[HSE06] CsCl-type IrAl: volume = 13.3 Å³ per atom
[revTPSS] demicheleite-(Br) (BiSBr) in Pnma: volume = 27.9 Å³ per atom; vs lab value: volume 26.00 Å³/atom (diffraction)